Within HSE06, monoclinic MgCd2ZnSb4 (space group P21) is found to have a calculated E_gap of 0.72 eV.

(NH4)2SiF6 (space group I4/m) was studied in HSE06, where its calculated E_gap equals 9.16 eV.

Within HSE06, orthorhombic AlTaO4 (space group Cmmm) is found to have a calculated E_gap of 3.49 eV.

Within DD-r²SCANH with spin-orbit coupling, anti-Ruddlesden-Popper Na4OI2 is found to have a calculated E_gap of 5.23 eV.

ZrNb5C5 (space group C2/m) was studied in r²SCAN, where its calculated E_gap equals 0.00 eV.

Within HSE06, monoclinic Na2CaNb4O8 (space group P2/c) is found to have a calculated E_gap of 2.21 eV.

Within G0W0 with spin-orbit coupling, cubic TiAuIn (space group F-43m) is found to have a calculated E_gap of 0.38 eV.

monoclinic LaPr(BO3)2 (space group P21/m) was studied in HSE06 (remark: 4f levels left out), where its calculated E_gap equals 6.09 eV.

orthorhombic LaNbO4 (space group Cmc21) was studied in r²SCANh, where its calculated E_gap equals 4.29 eV. When LaNbO4 (C2/c) is measured, the optical gap is 4.35 eV (from a fit that allows for excitons, at an unstated temperature, by diffuse reflectance, on a powder).

monoclinic Sr3Ca2YAlSn5O18 (space group P21) was studied in HSE06, where its calculated E_gap equals 4.19 eV.

rhombohedral SrSnN2 (space group R-3m) was studied in HSE06, where its calculated E_gap equals 2.22 eV.

Within HSE06, tetragonal BaAu2SnTe4 (space group P-421c) is found to have a calculated E_gap of 1.38 eV.

Within r²SCAN+rVV10, chalcopyrite CdSnP2 (space group I-42d) is found to have a calculated E_gap of 0.80 eV. Experimentally, it has a band gap of 1.17 eV (chalcopyrite).

Within HSE06, tetragonal Pb4MnTi3O12 (space group I4mm) is found to have a calculated E_gap of 2.21 eV.

Within G0W0 with spin-orbit coupling, Mg2TeS (space group I-42d) is found to have a calculated E_gap of 4.17 eV.

tetragonal SiC (space group P42/mnm) was studied in DD-r²SCANH, where its calculated E_gap equals 3.34 eV. Measurements on SiC (6H, P63mc) find a band gap of 2.9 eV (300 K, indirect).